Simulation summary

Boltzmann equation in r2SCAN, with Nb's mass set to 50.9 predicts that KNbO2(SeO4)·H2O [P21/c, monoclinic] (temperature: 300, mass of: Nb, mass: 50.9) has an off-diagonal share of the phonon thermal conductivity at 300 K from r2SCAN Boltzmann transport with one atomic species assigned a different mass of 40.00 %, a relative weight of four-phonon processes in the scattering of heat-conducting phonons at 300 K after changing the mass of one atomic species (r2SCAN Boltzmann transport) of 24.0 %, a phonon mean free path at 50% cumulative lattice thermal conductivity at 300 K (BTE, r2SCAN, one element's mass changed) of 11.9 nm, a r2SCAN phonon thermal conductivity in the a direction at 300 K from Boltzmann transport theory with one element's mass artificially altered of 1.30 W/(m·K), a r2SCAN lattice thermal conductivity κ_lat in the b direction at 300 K from the Boltzmann transport equation with one element's mass altered of 1.31 W/(m·K) and a phonon thermal conductivity in the c direction at 300 K from the BTE with r2SCAN force constants and one element assigned a different mass of 1.30 W/(m·K).
HSEsol predicts that sulvanite copper niobium sulfide [P-43m, cubic] has a mean atomic volume of 20.5 Å³ per atom. Experimentally, Cu3NbS4 (P-43m) has a volume of 20.80 Å³/atom (294 K, diffraction).
r2SCANh predicts that Mg2CrNb2O8 [C2/c, monoclinic] has a ΔH_f of -2.83 eV/atom.
DD-r2SCANH with spin-orbit coupling gives Na4PbSi2Se6 [C2, monoclinic] a bandgap difference (lowest direct − fundamental, DD-r2SCANH) of 0.32 eV.
r2SCAN gives a (001)-oriented surface of Cu2CdSnTe3Se [Cm, monoclinic] a specific surface energy of 0.27 J m⁻².
HSE06 gives AlSiO3 [P-31m, trigonal] a theoretical E_g^dir of 7.20 eV.
r2SCAN+rVV10 predicts that MoAlSi [I4mm, tetragonal] has a ΔH_f of -0.32 eV/atom.
r2SCAN gives a (110)-oriented surface of AsHS2 [Cc, monoclinic] a specific surface energy of 0.06 J m⁻².
r2SCAN+DMFT at 600 K with no U on the anions predicts that cubic perovskite strontium nickelate has a DMFT optical spectral weight below 0.5 eV relative to band theory of 92 %, a DMFT-calculated visible light transmission (VLT) through a 10 nm metal layer of 59 %, a solar-weighted absorptance of a smooth, flat surface from dynamical mean-field theory of 38.2 %, an optical absorption coefficient α at λ = 5000 nm (DMFT) of 42.1 per μm, a DMFT reflectance at 5000 nm of 94 % and a paramagnetic gap from the DMFT optics calculation of 0.0 eV.
r2SCAN predicts that CaCu5 [P6/mmm] has a crystal density of 6.72 g cm⁻³, a formation energy ΔE_cp relative to the most competing phases of -30 meV atom⁻¹, an atomisation energy per atom of 3.71 eV/atom and an electronic density of states at the Fermi level N(E_F) of 0.38 per eV per atom.
r2SCANh predicts that lithium zinc germanate [Pc, monoclinic] has an ε(0) of 6.4.
TASK predicts that Ba3TiNb4O15 [Pc, monoclinic] has a theoretical min. direct gap minus E_g (TASK mGGA) of 0.32 eV.
r2SCAN predicts that Ag2InAlSe4 [I-4] has an a-axis lattice thermal conductivity at 300 K (r2SCAN, phonon BTE) of 0.68 W/(m·K), a r2SCAN lattice thermal conductivity κ_L in the b direction at 300 K from the phonon Boltzmann equation of 0.68 W/(m·K), a κ_L,c(300 K) from DFT (r2SCAN) + phonon BTE of 0.59 W/(m·K), a thermal-conductivity-weighted median phonon mean free path at 300 K from r2SCAN BTE calculations of 18.1 nm, an isotope-pure κ_ph at T = 300 K, averaged over directions (BTE, r2SCAN) of 0.65 W/(m·K) and a 4ph scattering rate Γ_4ph normalised by the total rate for heat-carrying modes at 300 K (BTE with r2SCAN force constants) of 37.2 %.
the Boltzmann equation for a metal (r2SCAN, scaled by Ziman's formula, with PBEsol's spin-orbit correction) predicts that Hf2InN [P63/mmc, hexagonal] has a phonon-limited electrical resistivity at 77 K from the Ziman formula of 4.10 μΩ·cm.
r2SCAN+U+rVV10 gives a (0001)-oriented surface of ilmenite-type sodium manganese trichloride a specific surface energy of 0.21 J m⁻².
rev-vdW-DF2 predicts that Ba2CuGa [R3m, rhombohedral] has a crystal density of 4.59 g cm⁻³, a formation energy ΔE_cp relative to the most competing phases of 22 meV atom⁻¹ and an electronic density of states at the Fermi level N(E_F) of 0.75 per eV per atom.